Simulation summary

Calculations on rutile ruthenium dioxide (under biaxial strain of -2.4% in the (001) plane) with GFN1-xTB (tight binding) yield an atomic volume of 10 Å3/atom. Experimentally, unstrained RuO2 (P42/mnm) has a volume of 10.46 Å³/atom (diffraction).
With PBEsol, we obtain for hexagonal MoTiN2 (P-6m2) a bulk modulus B of 331 GPa.
With PET-OMAD-S (machine-learned potential), we obtain for Ga2PAs (P3m1) an atomic volume of 21 Å3/atom.
With r²SCAN+rVV10, we obtain for B20 manganese monogermanide a net magnetic moment μ of 1.2 Bohr magnetons per atom. Experiment gives it a saturation moment per atom of 1 μB (cubic B20 (FeSi type), ceramic, high-field magnetisation).
Calculations on tetragonal ordered Hf0.25Zr0.75O2 (P-42m) (under biaxial strain of -1% in the (001) plane) with PBEsol yield a calculated band gap of 4.1 eV.
Calculations on tetragonal VSr2ScO6 (P4/mmm) (under 6 GPa) with PBE yield a lattice constant a of 3.962 angstrom, a unit cell dimension c of 7.816 angstrom, a mass per unit volume of 4.968 g cm⁻³, a mean NN distance of 2.075 angstrom, a d_min(Sr–first shell) of 2.740 angstrom and a longest Sr–X distance (X = first-shell neighbor) of 2.826 angstrom.
Calculations on monoclinic Ag2Li (P2/m) with LDA yield an atomic volume of 15 Å3/atom.
With r2SCAN, we obtain for hexagonal ReTiSi (P-62m) a DOS near E_F (about ±0.2 eV) of 0.222 states/eV per atom.
Calculations on orthorhombic TaTiSi2 (Pmmm) with LDA yield a DOS near E_F (about ±0.2 eV) of 0.534 states/eV per atom, a ⟨v_F⟩ of 5.303 10⁵ m/s, a G_VRH of 75.90 GPa, an E_Hill of 198.4 GPa, a VRH Poisson's ratio of 0.307 and a polycrystalline longitudinal sound velocity of 5.791 km s⁻¹.
With SevenNet-0 (machine-learned potential), we obtain for orthorhombic SbNbO4 (Cmmm) an atomic volume of 14 Å3/atom. In experiments on SbNbO4 (Pna21), the volume is 13.47 Å³/atom (diffraction).
Calculations on a sheet of MoO3 (+1.5% biaxial strain in its plane) with rSCAN yield a calculated minimum direct band gap of 3.105 eV.
With PBE, we obtain for rhombohedral InCu (R-3m) a mass per unit volume of 7.955 g cm⁻³, a mean NN distance of 2.796 angstrom, a lattice constant a of 3.202 angstrom, a unit cell dimension c of 12.58 angstrom and a shortest Cu–X distance (X any atom) of 2.796 angstrom.
Calculations on monoclinic CdSnO3 (cadmium metastannate) (C2/m) (under biaxial strain of -3% in the (001) plane) with PBE (remark: doubtful) yield a directionally averaged hole effective mass (harmonic mean) of 4.025 m₀.
With PET-MAD-S 1.6+D3(BJ) (machine-learned potential), we obtain for a sheet of Y3SbTe6 a heat of formation of -1.2 eV/atom.
With MACE-MPA-0 (machine-learned potential), we obtain for hexagonal Co5Y (P6/mmm) an atomic volume of 14 Å3/atom. Experiment gives Co5Y (P6/mmm) a volume of 14.02 Å³/atom (diffraction).
Calculations on trigonal ScBN2 (P3m1) (in the AlBN2 lattice) with PBE yield a calculated minimum direct band gap of 1.699 eV.